Simulation summary

Within r2SCAN, Hf8Cu5Pb2 (#136) is found to have a shear modulus of 25 GPa and a Young's modulus of 69 GPa.
RhTaO4 (I41md) was studied in HSE06, where its volume equals 11.1 Å³/atom.
The (001) surface of La4BiAs3 (I4/mmm) was studied in r²SCAN+rVV10, where its surface energy equals 0.73 J/m2.
Within HSE06, GdHO (#129) is found to have a calculated band gap of 2.70 eV.
A H interstitial defect in CaPb2Bi2 (#166) was studied in r2SCAN (remark: in a cell of 15 atoms, may include the filling of a band), where its binding energy of one added H atom equals -1.13 eV.
Within r2SCAN, the (10-17) face of NaTaN2 (#166) is found to have a surface energy of 1.06 J/m2.
Nb2WSi2 (#127) was studied in r2SCAN, where its formation energy equals -0.53 eV/atom.
Ti3MoGe4Sb4 (#12) was studied in r2SCAN, where its volume equals 18.5 Å³/atom.
Within r2SCAN, a neutral Li monovacancy in LiRh3Ga2 (#164) (Li-rich) is found to have a formation energy of 2.03 eV.
Al3Si (#221) was studied in r2SCAN, where its density equals 2.95 g/cm³, its cohesive energy equals 3.71 eV/atom and its states at Fermi level equals 0.363 per eV per atom.
Ba2LuSi2O2S4F3 (#123) was studied in an estimate of Ce³⁺'s light (PBEsol ΔSCF and a learned potential's force constants), where its estimated Stokes shift of Ce³⁺ equals 0.22 eV and its estimated width of each of Ce³⁺'s two emission bands at 300 K equals 189 meV.
Within r²SCAN+rVV10, Pb8La4V5S22 (P-1) is found to have a formation energy of -1.34 eV/atom.
CoAsTe (#198) was studied in r2SCAN, where its net magnetic moment equals 0.00 μB/atom.
PbFCl-type LaSF was studied in r2SCAN, where its formation energy equals -3.46 eV/atom.
K2Sc3InSe6 (C2/m) was studied in r2SCAN, where its density equals 4.29 g/cm³, its energy above competing phases equals 8 meV/atom and its cohesive energy equals 4.33 eV/atom.
V2B5 (#191) was studied in r2SCAN, where its calculated band gap equals 0.00 eV.
SrAg2SiSe4 (I222) was studied in HSE06 with spin-orbit coupling, where its calculated band gap equals 0.97 eV.
Ca3CdO4 (#65) was studied in r²SCAN+rVV10, where its formation energy equals -2.80 eV/atom.
ScIn(NH2)S2Cl (#11) was studied in HSE06+D3, where its net magnetic moment equals 0.00 μB/atom.
LuYAl2O6 (#73) was studied in r2SCAN, where its formation energy equals -3.60 eV/atom.
Hf2Nb4Ge6Sb5Te (P4mm) was studied in r2SCAN, where its shear modulus equals 78 GPa and its Young's modulus equals 190 GPa.
Within r²SCAN+rVV10, a neutral Br vacancy in Ba4SbTe2Br (I4/mmm) is found to have a change of the net moment by a vacancy of 1 μB.
Within r²SCAN+rVV10, Ca2BiI (#166) is found to have an electron mass in the lightest direction of 0.40 mₑ, an electron mass in the heaviest direction of 0.43 mₑ, an electrons' distance to the next band at their edge of 1.18 eV, an electrons' least distance to the next band, among the states near their edge of 1.08 eV, a distance from the electrons' edge to the other spin's of 0.00 eV and a hole mass in the lightest direction of 0.87 mₑ.
Within HSE06, Ag3VO4 (#15) is found to have a calculated band gap of 1.98 eV.